Simulation summary

1. wurtzite InN [P63mc], +2.4% uniaxial strain along [0001], other dimensions held: HSEsol calculated smallest direct gap 0.526 eV; vs observed: unstrained InN (P63mc): band gap 0.7 eV (approximate)
2. Li2LaBiS4 [C2/m, No. 12]: WC calculated smallest direct gap 2.182 eV
3. TiNbCo4 [F-43m, No. 216], -3% biaxial strain in the (110) plane: PBEsol density of states within about 0.2 eV of the Fermi level 1.462 states/eV per atom, energy relative to the unstrained cell 34.53 meV/atom, mean in-plane stress, positive in tension -15.79 GPa
4. Ti2Te3S, 2D sheet: PBEsol density of states within about 0.2 eV of the Fermi level 0.642 states/eV per atom
5. MgB2 [P6/mmm, No. 191], on the lattice of HoB2: r2SCAN bulk modulus 62 GPa; vs observed: unstrained MgB2 (hexagonal MgB2 (AlB2 type), P6/mmm): bulk modulus 155 GPa (powder, 300 K, synchrotron x-ray diffraction in diamond anvil cell)
6. Sn2Ge3Se3Te2 [R3m, No. 160], -1.2% uniaxial strain along [010]: PBEsol calculated band gap 0.15 eV
7. Ga4InP3As2 [Cm, No. 8]: PET-OMAD-S (machine-learned potential) volume 22.1 Å³/atom
8. MgZn4Se5 [R3m, No. 160]: PBE mean electron effective mass 0.11 m_e
9. Ga4PAs3 [Pm, No. 6]: HSE06@PBE calculated band gap 1.50 eV; vs observed: Ga4PAs3 (alloy, F-43m): band gap 1.72 eV (film, photoluminescence)
10. Ge3Si7 [R3m]: TPSS (remark: doubtful: it includes the strain energy of another functional's geometry) formation energy 0.02 eV/atom
11. Sb2Os2O7 [Fd-3m, No. 227]: SevenNet-0 (machine-learned potential) (remark: without LO-TO splitting) highest zone-center phonon frequency 638 cm-1
12. InGaAl2P4 [R3m], -0.75% uniaxial strain along [0001]: GFN1-xTB (tight binding) volume 22.6 Å³/atom
13. Sc2GaN3 [C2/m, No. 12]: revPBE (remark: doubtful: it includes the strain energy of another functional's geometry) formation energy -1.30 eV/atom
14. PdS2 [Pbca, No. 61], +2% biaxial strain in the (001) plane, other dimensions held: vdW-DF-cx density of states within about 0.4 eV of the Fermi level 0.246 states/eV per atom
15. NbAl12 [Im-3, No. 204]: MACE-MPA-0 (machine-learned potential) formation energy -0.11 eV/atom
16. Sr2MgCr2O7 [P-421m, No. 113]: PBE+U formation energy -2.66 eV/atom
17. Fe6GaAs [P-6m2, No. 187], spins alternating (0001) planes: SCAN density of states within about 0.2 eV of the Fermi level 0.777 states/eV per atom, spin polarisation near the Fermi level -15.38 %, largest spin moment on one atom 2.628 μB
18. BaO [P63/mmc, No. 194]: TPSS calculated smallest direct gap 2.705 eV; vs observed: BaO (NaCl type, Fm-3m): smallest direct gap 3.98 eV (single crystal, 2 K, direct gap at X point)
19. BaSrHfZrO6 [Pmmm], +0.5% uniaxial strain along [001]: B3LYP calculated smallest direct gap 5.402 eV
20. Nb3Co3GeSi2 [P-6, No. 174]: MACE-MPA-0 (machine-learned potential) formation energy -0.57 eV/atom
21. TlGaBi2 [P4/mmm, No. 123], at 1.5 GPa: revPBE volume 30.0 Å³/atom
22. Cd3HgS3Se [Pm, No. 6], +3% uniaxial strain along [001]: PBE+D3 hole mass (harmonic mean over directions) 0.202 m_e, energy relative to the unstrained cell 2.916 meV/atom, uniaxial stress, positive in tension 1.220 GPa
23. Zn4GeSiO8 [I-4]: PBEsol volume 11.7 Å³/atom
24. Hf2ZrVO8 [C2/m]: MACE-MPA-0 (machine-learned potential) shear modulus (Hill average) 89.81 GPa, Young's modulus (Hill average) 239.7 GPa, Poisson's ratio (Hill average) 0.334, longitudinal speed of sound in a polycrystal 6.657 km/s, transverse speed of sound in a polycrystal 3.320 km/s, elastic Debye temperature 504.1 K